Computed values

According to rev-vdW-DF2, Pb2La4Cl3 [P-3m1] has a cell volume per atom of 31.6 Å3/atom.

According to r²SCAN+rVV10, NiPdTe [Pnma] has a cell volume per atom of 16.4 Å3/atom.

At the r2SCAN level, MgSn3 [Pm-3m] shows a cell volume per atom of 25.5 Å3/atom.

At the r2SCAN level, Cs2IrOCl5 [I4mm] shows a cell volume per atom of 29.9 Å3/atom.

According to r2SCAN, V5Ge3 [I4/mcm] has a cell volume per atom of 13.8 Å3/atom. Experiment gives V5Ge3 (P63/mcm) a volume of 14.23 Å³/atom (diffraction).

At the HSE06 level, Ca3Ga2O6 [I4/mmm] shows a cell volume per atom of 12.2 Å3/atom.

According to HSEsol, Mg2CdTe3 [Cc] has a cell volume per atom of 33.4 Å3/atom.

At the r²SCAN+rVV10 level, ZnInAsS [R3m] shows a cell volume per atom of 24.0 Å3/atom.

According to r2SCAN, Li2AgGa2 [R-3m] has a cell volume per atom of 15.2 Å3/atom.

According to r²SCAN+U, ScTiO3 [R-3] has a cell volume per atom of 11.2 Å3/atom.

At the r2SCAN level, Li4CoTeO6 [C2] shows a cell volume per atom of 9.2 Å3/atom.

At the r2SCAN level, SrSnTeO6 [P312] shows a cell volume per atom of 14.6 Å3/atom.

According to r2SCAN, Fe6Ni5Rh [Cmmm] has a cell volume per atom of 11.5 Å3/atom.

According to r²SCAN+rVV10, Ca2Sb2Te5 [P-3m1] has a cell volume per atom of 32.7 Å3/atom.

According to HSE06, CuGaSnS4 [I-4] has a cell volume per atom of 22.4 Å3/atom.

At the optB86b-vdW level, LiOH·H2O [C2/m] shows a cell volume per atom of 7.6 Å3/atom. When LiOH·H2O (C2/m) is measured, the volume is 7.59 Å³/atom (diffraction).

According to r2SCAN, Ag2ZnSiTe4 [I-4] has a cell volume per atom of 30.0 Å3/atom.

According to r2SCAN, thortveitite-type Er2Si2O7 has a cell volume per atom of 12.7 Å3/atom. Measurements on Er2Si2O7 (P21/c) find a volume of 12.69 Å³/atom (diffraction).

According to r2SCAN, CaCN2 [R-3m] has a cell volume per atom of 14.6 Å3/atom. Experimentally, it has a volume of 14.54 Å³/atom (diffraction).

According to r2SCAN, ordered Mg0.5Hg0.5Se [I-42d] has a cell volume per atom of 27.8 Å3/atom.

At the r²SCAN+rVV10 level, PdSn4 [Ccce] shows a cell volume per atom of 23.7 Å3/atom. Experimentally, it has a volume of 23.55 Å³/atom (diffraction).

At the r2SCAN level, half-Heusler MnAuSn shows a cell volume per atom of 21.3 Å3/atom.

According to r2SCAN, YCuIn2 [I4/mmm] has a cell volume per atom of 21.4 Å3/atom.

At the r²SCAN+rVV10 level, AgIn3P2Se2 [P-4m2] shows a cell volume per atom of 26.5 Å3/atom.

According to r2SCAN, Tm3Pt [Pnma] (no spin) has a cell volume per atom of 25.9 Å3/atom.

According to r2SCAN, Y12Ni6Pb [Im-3] has a cell volume per atom of 24.4 Å3/atom.

At the r2SCAN level, AgCuCdSiS4 [I-4] shows a cell volume per atom of 20.6 Å3/atom.

At the PBEsol level, Sc4NiPt2 [I4/mmm] shows a cell volume per atom of 17.7 Å3/atom.

At the r2SCAN level, BaLaCuS3 [Pnma] shows a cell volume per atom of 23.8 Å3/atom.

According to r2SCAN, La3HgO2 [C2/m] has a cell volume per atom of 26.8 Å3/atom.

At the HSE06 level, LiCuF2 [R-3m] shows a cell volume per atom of 11.0 Å3/atom.

At the r²SCANh level, Rb2Ta4O11 [R-3c] shows a cell volume per atom of 12.6 Å3/atom.